Computed values

Ag$_2$GeS$_2$Te (space group Imm2) (+4.5% shear strain between [001] and [100]) was studied in PBE0-1/3, where its computed bandgap equals 2.26 eV.
Ir$_3$Ni (space group P4/mmm) was studied in RPA@PBEsol (remark: doubtful: it includes the strain energy of another functional's geometry), where its formation energy from the elements equals 0.03 eV per atom.
Measurements on Ba4Ta2O9 (P63/m) at ambient pressure find a volume of 17.83 Å³/atom (diffraction). 6H-Ba$_4$Ta$_2$O$_9$ (space group P6$_3$/m) (at 8 GPa) was studied in r²SCAN, where its cell volume per atom equals 16.4 Å³ per atom.
Within GGA-PBEsol, Pd$_3$Ni$_3$Ag$_2$AuSn$_6$ (space group R3) (+2% biaxial strain in the (10-10) plane) is found to have a N(E) within ~0.4 eV of E$_F$ of 0.361 states/eV per atom, a strain energy E$_s$ of 7.698 meV atom⁻¹ and an average in-plane stress (tensile positive) of 3.326 GPa.